Calculated properties

Within PBEsol, GaInS₃ (P6₁) (pressure: 1.5 GPa) is found to have a computed minimum direct band gap of 2.128 eV. Experimentally, GaInS3 (P61) at ambient pressure has a band gap of 2.73 eV (imaging spectroscopic ellipsometry).
C₁₀H₁₄MgN₄O₈ (P1̄) ((001) biaxial strain, ε = -1.5%) was studied in r2SCAN+D3(BJ), where its computed E_gap equals 3.5 eV.
Within HSE06+D3(BJ), C₄H₅N₃O₅ (P1̄) (pressure: 2 GPa) is found to have a computed minimum direct band gap of 3.583 eV.
Within PET-OMAD-S+D3(BJ) (machine-learned potential), AlGaP₂ (C2/m) is found to have an average volume per atom of 20 Å³/atom.
Within PET-OMat-S (machine-learned potential), Ba₅O₁₄V₅ (P3̄m1) ((0001) biaxial strain, ε = +1.5%) is found to have an average volume per atom of 16 Å³/atom.
Al₂SSe₂ (I4₁md) (pressure: 2 GPa) was studied in AM05, where its computed minimum direct band gap equals 2.611 eV.
Br₆GaInMn (P312) was studied in PBEsol+DMFT, where its maximum PM-phase persistent d-shell moment equals 4.836 μB and its largest unscreened (instantaneous) d-shell local moment equals 4.853 μB.
Within HSE06, PPdRh (P4/nmm) is found to have a bulk modulus B of 191 GPa.
Within optB86b-vdW, GeNi₃Pt₃Si₅ (P4mm) is found to have a heat of formation of -0.4 eV per atom.
CNaP (Cm) (pressure: 0.5 GPa) was studied in HISS, where its CBM effective mass equals 0.55 m₀.
LuNiGa5 (P4/mmm) was studied in r²SCAN, where its DOS near EF (about ±0.2 eV) equals 0.346 states/eV per atom, its shear modulus (VRH average) equals 50.82 GPa, its Young's modulus (Voigt–Reuss–Hill average) equals 129.1 GPa, its elastic modulus C11 equals 183.9 GPa, its elastic modulus C12 equals 32.39 GPa and its elastic modulus C13 equals 58.83 GPa.
Within r²SCAN, UBi2O6 (P-3m1) (+3% biaxial strain in the (0001) plane, other dimensions held) is found to have a low-frequency dielectric constant of 87.
C₁₀H₄N₂S₂ (P1̄) ((010) biaxial strain, ε = -1%) was studied in r2SCAN+D3(BJ), where its average volume per atom equals 12 Å³/atom. Experimentally, unstrained C10H4N2S2 (P-1) has a volume of 12.78 Å³/atom (173 K, diffraction).
Au₂CoSn (Fm3̄m) was studied in r²SCAN (remark: not the ground state; doubtful), where its heat of formation equals 0.2 eV per atom.
Sn₂Te₈TiW (C2/m) was studied in PET-OMAD-S (machine-learned potential) (remark: without LO-TO splitting), where its highest phonon wavenumber at q = 0 (without LO–TO splitting) equals 244 cm^-1.
NbTa₂W₈ (C2/m) was studied in HISS, where its average volume per atom equals 16 Å³/atom.
Within SevenNet-0+D3(BJ) (machine-learned potential), I₃Np (P6₃/m) is found to have an average volume per atom of 36 Å³/atom.
Within r2SCAN+D3(BJ), 1T'-TaTe₂ (C2/m) (pressure: 4.5 GPa) is found to have a lattice parameter a of 14.22 angstrom, a cell parameter along the b axis of 3.591 angstrom, a cell length c of 9.104 angstrom, a ρ of 9.917 g/cm^3, a mean nearest-neighbour distance of 2.714 angstrom and a shortest Ta–neighbor distance in the first coordination shell of 2.646 angstrom. Experiment gives TaTe2 (C2/m) a = 14.76, b = 3.63, c = 9.32 Å (X-ray diffraction at room temperature, on the paper's own axes). Experiment gives TaTe2 (monoclinic, C2/m) at ambient pressure a density of 9.4 g/cm³ (298 K).
F₆PbSr (R3̄) was studied in optPBE-vdW, where its average volume per atom equals 14 Å³/atom. Experimentally, F6PbSr (P42/mmc) has a volume of 15.20 Å³/atom (diffraction).
Within SCAN, Ge₈PbSi₃ (P3m1) (remark: doubtful: it includes the strain energy of another functional's geometry) is found to have a heat of formation of 0.1 eV per atom.
InTi₅ (Cmmm) was studied in PBEsol, where its lattice parameter a equals 4.090 angstrom, its cell parameter along the b axis equals 12.49 angstrom, its cell length c equals 4.049 angstrom, its ρ equals 5.688 g/cm^3 and its mean nearest-neighbour distance equals 2.838 angstrom.
Sr2CoZnO2Se2 (P3m1) was studied in HSE06, where its computed E_gap equals 2.7 eV.
Al₄CaPt₆Sr (P6/mmm) (in the SrCaPt₆Ga₄ lattice) was studied in HSE06, where its computed E_gap equals 0.0 eV.
CO₂ (Pbcn) (pressure: 3 GPa) was studied in rVV10 (remark: without LO-TO splitting), where its highest phonon wavenumber at q = 0 (without LO–TO splitting) equals 2322 cm^-1. Experimentally, CO2 (alpha-CO2 (cubic), Pa-3) has a highest zone-centre phonon of 2344 cm⁻¹ (film, 65 K, infrared transmission spectroscopy).